When KOH (P21/c) is calculated with AM05, the computed minimum direct energy gap is 3.91 eV.
When wurtzite ZnS (P63mc) is calculated with optB86b-vdW, the C33 is 142 GPa, the C44 is 26.8 GPa and the C66 is 31.4 GPa. As measured, it has a C33 of 138 GPa (single crystal, ultrasonic), a C44 of 28.6 GPa and a C66 of 32.4 GPa.